When InGaP2 (space group P3m1) is calculated with PET-OMAD-S (machine-learned potential), the atomic volume is 22.7 Å3/atom.
We ran HSEsol on Cu2ZnSnS4 (space group P-42m) (-1.2% biaxial strain in the (001) plane) and found that its atomic volume is 19.2 Å3/atom. In experiments on unstrained Cu2ZnSnS4 (I-4), the volume is 20.02 Å³/atom (293 K, diffraction).
We ran DFT-PBEsol on BeOsGe (space group I4mm) and found that its atomic volume is 12.0 Å3/atom.
We ran PET-OMat-S (machine-learned potential) on Zr3RuZn2 (space group P4/mmm) and found that its atomic volume is 18.3 Å3/atom.
We ran DFT-HSE06 on ordered Cd0.25Zn0.75O (space group P-4m2) and found that its atomic volume is 12.9 Å3/atom.
We ran SCAN+rVV10 on Al3NP2 (space group P3m1) (at 10 GPa) and found that its atomic volume is 15.5 Å3/atom.
We ran GAM on Zr2GaN (space group Cm) and found that its atomic volume is 16.4 Å3/atom.
We ran DFT-HSE06 on Au6CdAg (space group Cmmm) and found that its atomic volume is 17.9 Å3/atom.